First-principles data

SnZrBa2O6 (space group Fm-3m), biaxially strained by +2% in the (001) plane | HSE06@PBE | calculated bandgap energy: 5.2 eV [measured: unstrained BaZr0.5Sn0.5O3 (alloy, Pm-3m): band gap 4.2 eV (UV-vis diffuse reflectance at room temperature)]
ordered WS1.5Se0.5 (space group Pm) | PBE+D3(BJ) | calculated bandgap energy: 0.9 eV
Sb2WO6 (space group Aea2), biaxially strained by -2% in the (001) plane | LDA | volume per atom: 13 Å³ per atom [measured: unstrained Sb2WO6 (P-1): volume 14.04 Å³/atom (295 K, diffraction)]
LiH (space group Fm-3m) | PBEsol | volume per atom: 8 Å³ per atom [measured: volume 8.45 Å³/atom (diffraction)]
2H-zinc selenide | PBEsol+D3(BJ) (remark: doubtful: it includes the strain energy of another functional's geometry) | energy difference ΔE with respect to the zincblende phase: 6.90 meV/atom
CoRu3 (space group Imm2), [010] axis strained uniaxially by +3% | PET-OMat-S (machine-learned potential) | volume per atom: 13 Å³ per atom
ordered In0.75Ga0.25Se, nanosheet, +4.8% in-plane uniaxial strain perpendicular to the shortest lattice vector, other dimensions fixed | PET-OMat-S (machine-learned potential) | strain-induced change in total energy: 12.26 meV/atom | 2D uniaxial stress σ (positive in tension): 2.257 N/m
Ta2Zn4O9 (space group P-3c1), biaxially strained by -0.5% in the (0001) plane | LDA | volume per atom: 11 Å³ per atom
rock-salt SnTe (space group Fm-3m), +2% biaxial strain in the (001) plane | PBEsol | volume per atom: 32 Å³ per atom [measured: unstrained SnTe (Fm-3m): volume 31.11 Å³/atom (diffraction)]
Co3Al9Si (space group P63/mmc) | PBE | largest local magnetic moment (spin contribution): 0.000 Bohr magnetons
Rh5B4 (space group P63/mmc), P = 10 GPa | PET-OMat-S (machine-learned potential) | volume per atom: 11 Å³ per atom [measured: Rh5B4 (P63/mmc) at ambient pressure: volume 10.72 Å³/atom (diffraction)]
diamond (carbon) | LDA | ν_VRH: 0.074 | hardness (Vickers, empirical estimate): 83.14 GPa | longitudinal wave velocity of the polycrystalline aggregate: 18.20 km/s | aggregate shear-wave velocity V_S: 12.34 km/s | θ_D from the mean sound velocity: 2268 K [measured: Poisson's ratio 0.07 (diamond, indenter), Knoop hardness 68.65 GPa (diamond, 298 K), longitudinal speed of sound 18.2 km/s (cubic), transverse speed of sound 12.35 km/s (295 K, Voigt-Reuss-Hill average of measured elastic constants), Debye temperature 1860 K (diamond, approximate)]
tetragonal ruthenium sesquisilicide, [001] axis strained uniaxially by -3% | PET-MAD-S 1.6+D3(BJ) (machine-learned potential) | volume per atom: 13 Å³ per atom [measured: unstrained Ru2Si3 (P-4c2): volume 13.47 Å³/atom (diffraction)]
YAlO3 (space group P3m1) | HSE06 | calculated direct band gap: 4.495 eV
ordered W0.25Mo0.75 (space group P4/mmm) | PBEsol | N(E) within ~0.2 eV of E_F: 0.560 states/eV per atom | ⟨v_F⟩: 4.951 10⁵ m/s
ScAuTe2 (space group R3m) | PET-OMat-S (machine-learned potential) | volume per atom: 34 Å³ per atom